DFT results

HSE06+D3 predicts that C12H10Cl2ZnN2O4 [P-1] (-3% uniaxial strain along [100]) has a theoretical E_g^dir of 3.903 eV, a total energy per atom referenced to zero strain of 1.063 meV/atom and a uniaxial tensile stress (negative in compression) of -1.003 GPa.

DFT-r2SCAN gives CuClI [P1, #1] (P1 order with 50% unlike pairs) (remark: doubtful: it includes the strain energy of another functional's geometry) a ΔH_f of -0.49 eV/atom.

DFT (LDA) predicts that VIn2AlO6 [R3] (remark: doubtful: it includes the strain energy of another functional's geometry) has a ΔH_f of -2.39 eV/atom.

DFT-PBEsol predicts that Ba4MnCuSi6 [Fmm2] (remark: not the ground state) has a D(E) averaged from about 0.4 eV below to about 0.4 eV above E_F of 0.563 states/eV per atom, a spin polarisation near the Fermi level of -24.36 %, a VRH shear modulus G of 38.68 GPa, a Young's modulus (Voigt–Reuss–Hill average) of 94.39 GPa, a maximum spin magnetic moment on a single atom of 3.419 μB and a Poisson's ratio (Voigt–Reuss–Hill average) of 0.220.

DFT-PBEsol predicts that Sc5Ag4Li [P4/mmm] has a D(E) averaged from about 0.2 eV below to about 0.2 eV above E_F of 0.973 states/eV per atom.

DFT-HSE06 gives AlGaTa2O8 [Cm, #8] a volume of 12.1 Å³/atom.

DFT-r2SCAN predicts that Ca2NiSi3 [P-62m] has a theoretical density of 3.150 g cm⁻³, an average nearest-neighbor distance of 2.588 Å, a lattice constant a of 10.41 Å, a unit cell dimension c of 3.760 Å and an average distance from the Ca site to the atoms in its nearest-neighbour shell of 3.396 Å.

DFT-HSE06 predicts that MoWPt6Ge8 [R3, #146] has a theoretical E_g of 0.00 eV.

DFT-HSE06 predicts that Tl2SeCl4Br2 [I4/mmm] has a lattice constant a of 7.201 Å, a unit cell dimension c of 10.36 Å, a theoretical density of 4.882 g cm⁻³, an average nearest-neighbor distance of 2.698 Å, a d_min(Se–first shell) of 2.392 Å and a distance from selenium to the furthest atom in its first coordination sphere of 2.560 Å.

PET-OMat-S (machine-learned potential) gives CuAlTe2 [P42/m, #84] a lowest zone-centre optic mode frequency (negative when imaginary) of 33.70 1/cm.

In the lab, Ta2C (P-3m1) shows a volume of 13.77 Å³/atom (293 K, diffraction). DFT-PBEsol gives α-Ta2C [P-3m1] a volume of 13.6 Å³/atom.

mBJ gives CH4N2Te [Pnma, #62] a CBM effective mass of 1.77 m_e.

DFT-PBEsol predicts that Ba5Se4Te [I4/m, #87] (on the lattice of Sr5Se4Te) has a theoretical E_g^dir of 1.286 eV.

Experiment gives C6H8N2O4 (P21/c) a volume of 10.07 Å³/atom (296 K, diffraction). HSE06+D3(BJ) gives C6H8N2O4 [P21/c, #14] a volume of 10.2 Å³/atom.

HSE06+D3(BJ) predicts that HfSnS2Se2 [P2/m] (remark: doubtful: it includes the strain energy of another functional's geometry) has a ΔH_f of -1.06 eV/atom.

HSE06+D3(BJ) gives CdN6 [P21/c, #14] a theoretical E_g of 4.15 eV.

r²SCAN+D3(BJ) predicts that SbAs7O12 [P1, #1] has a ΔH_f of -1.29 eV/atom.

MN15-L predicts that MnGa2S2Se2 [P1, #1] has a maximum spin magnetic moment on a single atom of 4.581 μB.

DFT-r2SCAN predicts that SrAgGa3 [I4mm, #107] has a ΔH_f of -0.41 eV/atom.

DFT-PBEsol predicts that BiSeO [I4/mmm] has an elastic constant C33 of 114.5 GPa, an elastic constant C44 of 5.30 GPa and a Poisson's ratio (Voigt–Reuss–Hill average) of 0.382.

DFT-r2SCAN predicts that Sr2LaTaO6 [C2/m, #12] (-1% biaxial strain in the (001) plane) has a theoretical E_g^dir of 4.413 eV.

DFT-PBEsol predicts that BaPdZn3 [Pm-3m, #221] has a D(E) averaged from about 0.2 eV below to about 0.2 eV above E_F of 0.553 states/eV per atom, a VRH shear modulus G of 23.98 GPa, a Young's modulus (Voigt–Reuss–Hill average) of 63.73 GPa, an elastic constant C11 of 154.7 GPa, an elastic constant C12 of 15.79 GPa and an elastic constant C44 of 9.48 GPa.

AM05 gives Zr4CrAlN2 [P-6m2] (remark: doubtful) a theoretical E_g of 0.00 eV.

TPSS predicts that Ca6SnSiO2 [P4/mmm] (remark: doubtful: it includes the strain energy of another functional's geometry) has a ΔH_f of -1.61 eV/atom.

Experiment gives unstrained SiC (α, P63mc) an electron mass of 0.6 m_e (averaged effective mass). GFN1-xTB (tight binding) gives SiC [P3m1, #156] (+2% uniaxial strain along [1-100]) a CBM effective mass of 0.61 m_e.

DFT-HSE06 predicts that Ni7Ge [P-6m2, #187] (remark: doubtful: the run may have ended in a false, metastable or unconverged electronic or spin state) has a lowest zone-centre optic mode frequency (negative when imaginary) of -431.4 1/cm.

DFT-PBEsol gives NiCuAl [Imma, #74] (at 3 GPa) a D(E) averaged from about 0.2 eV below to about 0.2 eV above E_F of 0.493 states/eV per atom.

PET-OMAD-S (machine-learned potential) predicts that LaAu3As2 [C2/m, #12] has a bulk modulus B_0 of 78 GPa.

PET-OMat-S (machine-learned potential) predicts that NpPSe [P4/nmm, #129] has a lowest zone-centre optic mode frequency (negative when imaginary) of 47.53 1/cm.

MACE-MPA-0 (machine-learned potential) gives ZrTaAg8 [Cmmm, #65] a volume of 18.3 Å³/atom.

DFT-HSE06 predicts that Cu2HgPbS3Se [P1, #1] (P1 order with 50% unlike pairs) has a theoretical E_g of 0.00 eV.

DFT-PBEsol gives ScGaAlN3 [P3m1] (+5.4% shear strain between [0001] and [11-20]) (remark: without LO-TO splitting) a highest Γ-point phonon frequency of 709 1/cm.